DFT results

Bi2Sb2TeSe5 in P2/m / r2SCAN+rVV10 / modulus of rigidity: 20 GPa / Young's modulus: 50 GPa
Na4YNbO6 in C2 / PBEsol / modulus of rigidity: 50 GPa / Young's modulus: 124 GPa
Sc2MoGaC2 in P6_3/mmc / r2SCAN / modulus of rigidity: 99 GPa / Young's modulus: 242 GPa
Y2NiAl8 in P4/mmm / r2SCAN / modulus of rigidity: 72 GPa / Young's modulus: 170 GPa
ZrNb3C4 in R-3m / r2SCAN / modulus of rigidity: 206 GPa / Young's modulus: 499 GPa
Ni2GeO4 in Pnma / r2SCAN+U / modulus of rigidity: 72 GPa / Young's modulus: 186 GPa
Ag8Ru8O27 in P1 / r2SCAN / modulus of rigidity: 68 GPa / Young's modulus: 176 GPa
BN2S2OF7 in P2_1/m / r2SCAN+rVV10 / modulus of rigidity: 8 GPa / Young's modulus: 20 GPa
KNbO2 in P63/mmc / r2SCAN+rVV10 / modulus of rigidity: 101 GPa / Young's modulus: 250 GPa
GaAlF6 in R-3 / r2SCAN / modulus of rigidity: 59 GPa / Young's modulus: 123 GPa
Gd8Ta7ReO32 in C2 / r2SCAN / modulus of rigidity: 74 GPa / Young's modulus: 194 GPa
Te3SO12 in P-1 / r2SCAN+D4 / modulus of rigidity: 52 GPa / Young's modulus: 119 GPa
Ag2CdSnSe2S2 in P21 / r2SCAN+rVV10 / modulus of rigidity: 12 GPa / Young's modulus: 33 GPa
GdGa in Cmcm / r2SCAN / modulus of rigidity: 41 GPa / Young's modulus: 101 GPa
CaAl2SiC3 in P63mc / r2SCAN / modulus of rigidity: 128 GPa / Young's modulus: 300 GPa
Co2GaGe2 in P-3m1 / PBEsol / modulus of rigidity: 65 GPa / Young's modulus: 172 GPa
Ni2GeSi in Pmn2_1 / LDA / modulus of rigidity: 81 GPa / Young's modulus: 211 GPa
AgSc(CO3)2 in R-3 / r2SCAN+rVV10 / modulus of rigidity: 29 GPa / Young's modulus: 79 GPa
ZnMnTeO6 in P42nm / r2SCAN+U / modulus of rigidity: 100 GPa / Young's modulus: 258 GPa
Ta2WC2 in Immm / r2SCAN / modulus of rigidity: 182 GPa / Young's modulus: 453 GPa
CuIn4Nb5O20 in P2/c / r2SCAN / modulus of rigidity: 68 GPa / Young's modulus: 181 GPa
MgFe2O4 in R-3m / r2SCAN+U / modulus of rigidity: 46 GPa / Young's modulus: 124 GPa; vs experimental value: MgFe2O4 (alloy, Fd-3m): shear modulus = 80.1 GPa (ultrasonics at 300 MPa)
Ra2HfTiO6 in Fm-3m / r2SCAN / modulus of rigidity: 109 GPa / Young's modulus: 269 GPa
NiAs-type VP / r2SCAN / modulus of rigidity: 110 GPa / Young's modulus: 255 GPa